Calculated properties

* Ca2SrTe3 [C2/c, no. 15]: DFT-PBEsol ΔH_f -1.67 eV atom⁻¹
* AsGa2P [P-4m2, no. 115]: GFN1-xTB (tight binding) (remark: without LO-TO splitting) highest phonon wavenumber at q = 0 (without LO–TO splitting) 322 cm^-1
* InS [Pnnm], -1.5% uniaxial strain along [100]: TASK calculated direct gap E_g,dir 2.744 eV [expt.: unstrained InS (orthorhombic, Pnnm): smallest direct gap = 2.58 eV (single crystal, 10 K, optical absorption)]
* ScPt5Sb [P4/mmm]: PET-MAD-S 1.6 (machine-learned potential) ΔH_f -0.79 eV atom⁻¹
* Z phase (CrNNb): PBEsol+DMFT maximum PM-phase persistent d-shell moment 0.112 μB, largest instantaneous d-electron local moment 1.909 μB, quasiparticle mass enhancement 1.217
* Mo6PbSn [Pm-3, no. 200]: PET-OMAD-S (machine-learned potential) isotropic aggregate V_P 5.642 km s⁻¹, transverse elastic wave velocity in the polycrystal 3.048 km s⁻¹, θ_D from elastic constants 397.8 K
* Fe2Pd3Pt2Ni [Amm2], on the lattice of Fe2Co3Pt2Ni: DFT-PBEsol net magnetization 0.78 μB per atom
* Al2Ga2P3Sb [Cm, no. 8]: DFT-HSE06 cell volume per atom 22.4 Å3/atom
* NiO (nickel oxide) [R-3m, no. 166], uniaxial strain ε = -0.75% along [1-100]: TM (remark: doubtful) harmonic average of the effective mass of holes over crystal directions 0.919 m0 [expt.: unstrained NiO (rocksalt, Fm-3m): hole mass = 6 m_e]
* BaCa3Cu2Pt6 [R3m, no. 160]: DFT-r2SCAN density of states within about 0.4 eV of the Fermi energy 0.437 states/eV per atom
* BiF6NS2 [Cmmm, no. 65], strained +0.75% in shear between [100] and [010]: r²SCAN+D3(BJ) calculated energy gap 2.09 eV
* AlN5Sc4 [I4/m, no. 87]: DFT (LDA) (remark: doubtful: it includes the strain energy of another functional's geometry) ΔH_f -2.12 eV atom⁻¹
* AgIn9Ni5 [P31m, no. 157], biaxially strained by -1% in the (0001) plane: DFT-PBEsol density of states within about 0.4 eV of the Fermi energy 0.292 states/eV per atom, mean biaxial stress (tension positive) -2.169 GPa
* InMgRhZr [F-43m, no. 216]: mTASK harmonic average of the effective mass of holes over crystal directions 0.706 m0
* InTeCl (indium telluride chloride) [C2/m, no. 12]: evGW0@PBEsol (remark: doubtful: the cells may differ in a second way, such as a distortion that only some of them made, so their differences needn't come from the stated change) calculated direct gap E_g,dir 2.558 eV
* C5H5ClIAs [P2_1/m, no. 11], at 2 GPa: DFT-r2SCAN harmonic average of the effective mass of holes over crystal directions 2.362 m0